DFT results

DFT (r2SCAN) predicts that Sr4Ru2CoNiSi4 (P1) (remark: doubtful: a label or description may not fit the structure that was computed) has a lattice constant c of 9.731 Å.
optB88-vdW predicts that AlB2-type molybdenum diboride has a volume of 9 Å³/atom. Experiment gives it a volume of 8.27 Å³/atom (diffraction).
HSE06+D3 predicts that HfGe₂SSe₅ (Cm) has a computed smallest direct gap of 0.967 eV.
DFT (r2SCAN) gives TiSiP (P4/nmm) a density of 4.013 g/cm³, a mean distance to the nearest neighbour of 2.503 Å, a lattice constant a of 3.387 Å, a lattice constant c of 7.714 Å and a mean distance from the Ti site to its 9 nearest neighbours of 2.625 Å.
DFT (PBEsol) predicts that K₃TaSeTe₃ (R3m) (ε = +1% along [0001], all other strain components zero) has a computed band gap of 1.3 eV.
DFT (r2SCAN) predicts that CrCo5Cu2 (I4/mmm) (remark: doubtful) has a volume of 11 Å³/atom.
hybrid DFT (HSE06) gives the titanium palladium germanide TiPdGe (P6̄2m) (ε = +2% along [11̄00], all other strain components zero) a density of states within about 0.2 eV of the Fermi level of 0.206 states/eV per atom, an energy relative to the unstrained cell of 4.757 meV/atom and a uniaxial stress, positive in tension of 4.833 GPa.
r²SCAN+rVV10 gives CdGe₂Br₆ (C2/m) a hole mass (harmonic mean over directions) of 1.463 m_e and a median energy of the optical transitions of 5.610 eV.
TASK predicts that MnNiSeS3 (Cm) has a computed band gap of 0.0 eV.
DFT (r2SCAN) gives MoRuCo (P63/mmc) (+2.25% uniaxial strain along [1-100], other dimensions held) a mean distance to the nearest neighbour of 2.481 Å, a shortest distance from Ru to its first shell of neighbours of 2.614 Å and a longest distance from Ru to its first shell of neighbours of 2.784 Å.
PET-OMat-S+D3(BJ) (machine-learned potential) predicts that the rubidium tantalum iodide RbTaI₆ (C2/m) has an energy of formation of -1.0 eV/atom.
DFT (PBEsol) predicts that Mg₂HfSbO₆ (R3) (remark: doubtful: the average over energy may be far from the value at the Fermi level itself, and can even change the other way) has a density of states within about 0.2 eV of the Fermi level of 0.424 states/eV per atom.
HSE12+SOC predicts that intermetallic NbCu₃Al₂ (P6₃/mmc) has a density of states within about 0.4 eV of the Fermi level of 0.243 states/eV per atom.
hybrid DFT (HSE06) gives Sn₂SiC (R3m) a volume of 19 Å³/atom.
DFT (PBEsol) predicts that the francium hafnium hydride Fr₂HfH₆ (P3̄m1) has a computed band gap of 1.5 eV.
DFT (PBEsol) gives In2Si2O7 (P21/m) (+1.5% uniaxial strain along [100]) a computed band gap of 2.2 eV.